PuB2C (R-3m): calculated and measured properties

Band gap
- calculated, SOGGA: 0.00 eV
- calculated, LDA: 0.00 eV
- calculated, PBEsol: 0.00 eV
- calculated, r²SCAN: 0.00 eV
- calculated, PBEsol+SOC: 0.00 eV
- calculated, HSE06: 0.00 eV
- experiment: 0 eV (a metal, no gap)

Lattice constant c
- calculated, PBEsol: 10.61 Å
- experiment: 10.818 Å (ThB2C-type rhombohedral, single crystal, 295 K, hexagonal setting, single-crystal X-ray diffraction)

Debye temperature
- calculated, r²SCAN: 512 K
- experiment: 390 K (ThB2C-type rhombohedral, calorimetric, relaxation calorimetry)